First-principles data

Task: estimate the vdW-DF3-opt2 result for rhombohedral BiAlO₃ (R3c).
Answer: total magnetic moment per atom 0.00 μ_B/atom

Task: estimate the r²SCAN result for CsLiSi₂ (I4̄2d).
Answer: crystal density 2.49 g/cm³, formation energy with respect to competing phases 52 meV/atom and crystal binding energy relative to isolated atoms 3.03 eV/atom

Task: estimate the PBE linear response, Monte Carlo result for Fe₂IrSi (F4̄3m) (transition: Curie).
Answer: T_C from linear-response J_ij 1055 K

Q: What does GGA-PBE give for TiS2 (P-3m1)?
A: The volume is 22.2 Å^3/atom.
When it is measured, the volume is 18.96 Å³/atom (diffraction).

Q: What does PBEsol+DMFT at 600 K give for MnVSe₂ (P4/mmm) (double counting: following, kelvin: 600)?
A: The magnetic-ion share of the DOS at whichever edge of that gap has the smaller share is 31 %.

Q: What does HSE give for CaIn2S4 (R-3m)?
A: The calculated band-gap energy is 1.53 eV.
In the lab, CaIn2S4 (Fd-3m) shows a band gap of 1.98 eV.

Q: What does r²SCAN give for RbRuO₃ (Pm3̄m)?
A: The volume is 12.2 Å^3/atom.

Q: What does r²SCAN give for Tb2ThC2F2 (R-3m)?
A: The crystal density is 8.90 g/cm³ and the formation energy with respect to competing phases is 22 meV/atom.